Compound; Symmetry; System; observed; Method; Remark; Result
ordered W₀.₂₅Mo₀.₇₅S₂; Pmm2; W_Mo× defect (site 3 of 3), 24-atom cell, from the pure elements; -; PBE+D3(BJ); -; defect formation energy 0.2 eV
zinc blende cadmium telluride; -; (110) surface plane, 9.2 Å film; ionisation energy 5.78 eV ((110) face, photothreshold); DFT-r2SCAN; -; ionization energy 5.5 eV
PbSiCTe; R3m; sheet, 2 layers; -; HSE06@PBE; doubtful; electron affinity 3.7 eV
aluminum oxide (Al₂O₃); R3m; (112̄0) surface plane, 9.0 Å film; Al2O3 (phase not stated): mean surface energy 0.905 J/m² (face); SCAN; doubtful: it includes the strain energy of another functional's geometry; surface energy 1.8 J/m2
tungsten sulfoselenide (WSeS); C2/m; sheet, 3 layers; -; PBE+D3(BJ); -; cleavage energy 0.6 J/m2
trirutile-type magnesium tantalate; -; (001) surface plane, 18.4 Å film; MgTa2O6 (P42/mnm): optical gap 4.28 eV (at an unstated temperature, from the absorption edge in transmission, on a single crystal); HSE06@PBE; -; calculated band gap 4.7 eV
tolbachite (cupric chloride); -; sheet, 3 layers; -; DFT (LDA); -; largest spin moment on one atom 0.354 μB
Mn3FeTe4; P-3m1; -; -; DFT-PBEsol; -; "density of states within about 0.2 eV of the Fermi level 0.763 states/eV per atom; spin polarisation near the Fermi level -9.30 %; largest spin moment on one atom 3.450 μB"
InGa₂Al₃Sb₆; Cm; -; -; HSE06@PBE; -; calculated band gap 1.0 eV
Hf₂Ti₃MoN₆; Cm; -; -; DFT-PBEsol; -; volume 10 Å³/atom
TiTaGe₂Si₂; C2; -; -; DFT-PBE; -; density of states within about 0.2 eV of the Fermi level 0.283 states/eV per atom
Al₄GeO₈; C2/m; (001) surface plane, 15.2 Å film; -; rigid-ion Morse (force field); -; surface energy 2.4 J/m2